DFT results

Formula; Symmetry; experiment; Functional; Result
orthorhombic La₃LuSe₆; Pnnm; a = 14.62, b = 17.574, c = 4.154 Å (single crystal, 193 K, single-crystal X-ray diffraction, on the paper's own axes); vdW-DF3-opt2; "unit cell dimension a 14.631 angstrom; cell length b 17.611 angstrom; lattice parameter c 4.157 angstrom"
CaMn2O4; Pbcm; -; r²SCAN+U; "vL 7.08 km/s; transverse sound speed cT 4.13 km/s; Debye temperature (ΘD) 611 K"
γ-Sn₃N₄; -; -; GGA-PBEsol; formation energy from the elements 0.07 eV/atom
orthorhombic CsGdZnTe₃; Cmcm; a = 4.416, b = 16.715, c = 11.699 Å (153 K, X-ray diffraction, on the paper's own axes); r²SCAN0; "unit cell dimension a 4.458 angstrom; cell length b 17.009 angstrom; lattice parameter c 11.832 angstrom"
filled skutterudite LaRu₄Sb₁₂; -; -; vdW-DF-cx; "C33 208 GPa; C44 40.2 GPa; C66 40.2 GPa"
perovskite CaSnO₃; -; band gap = 4.4 eV (orthorhombic perovskite); GGA-PBE; computed energy gap 2.35 eV
tetragonal GdRh₂Si₂; I4/mmm; -; HSEsol; V/N 16.0 A^3/atom
monoclinic InTaO₄; -; -; PBE+D3; "C33 286 GPa; C44 73.6 GPa; C66 67.7 GPa"